When Na2WTcO6 (P-1) is calculated with r2SCAN+U, the site magnetic moment (max.) is 1.24 μB, the Js is 0.00 T and the magnetic energy difference ΔE = E_other − EFM (lowest-energy other order) is -168 meV per magnetic atom. We ran r2SCAN+U on tetragonal Ba3FeOsO7 (#107) and found that its site magnetic moment (max.) is 3.84 μB, its Js is 0.00 T and its magnetic energy difference ΔE = E_other − EFM (lowest-energy other order) is -158.7 meV per magnetic atom. When Ni2AlO2(BO3) (Pbam) is calculated with r2SCAN+U, the site magnetic moment (max.) is 1.69 μB, the Js is 0.00 T and the magnetic energy difference ΔE = E_other − EFM (lowest-energy other order) is -6 meV per magnetic atom. We ran r2SCAN+U+rVV10 on orthorhombic NaMnO2 (#62) and found that its site magnetic moment (max.) is 3.29 μB, its Js is 0.00 T and its magnetic energy difference ΔE = E_other − EFM (lowest-energy other order) is -46 meV per magnetic atom. Experimentally, NaMnO2 (C2/m) has an ordered moment of 2.92 μB (for Mn). We ran r²SCAN on monoclinic Co3O2(BO3) (#10) and found that its site magnetic moment (max.) is 2.51 μB, its Js is 0.43 T and its magnetic energy difference ΔE = E_other − EFM (lowest-energy other order) is -21 meV per magnetic atom. As measured, Co3O2(BO3) (Pbam) has an ordered moment of 3.8 μB (for Co, the largest of four cobalt sites, at a low temperature, by neutron diffraction). When monoclinic Rb6Cu2F9 (#8) is calculated with GGA-PBE, the site magnetic moment (max.) is 0.69 μB, the Js is 0.03 T and the magnetic energy difference ΔE = E_other − EFM (lowest-energy other order) is 0.0 meV per magnetic atom. When hexagonal KCrO2 (#194) is calculated with GGA-PBE, the site magnetic moment (max.) is 2.38 μB, the Js is 0.00 T and the magnetic energy difference ΔE = E_other − EFM (lowest-energy other order) is -25.2 meV per magnetic atom. We ran r²SCAN on VW2Ir4Ga (Pmm2) and found that its site magnetic moment (max.) is 1.09 μB, its Js is 0.00 T, its magnitude of the spin polarisation of the Fermi-level density of states is 0.0 % and its magnetic energy difference ΔE = E_other − EFM (lowest-energy other order) is -46 meV per magnetic atom.